Computed values

compound, symmetry, case, method, mean atomic volume [A^3/atom], lab value
hcp Re, P63/mmc, at 2.5 GPa, optB88-vdW, 14.9, Re (P63/mmc) at ambient pressure: volume = 14.71 Å³/atom (diffraction)
chalcopyrite CuGaS2, -, -, PET-OMAD-S (machine-learned potential), 18.3, volume = 18.75 Å³/atom (diffraction)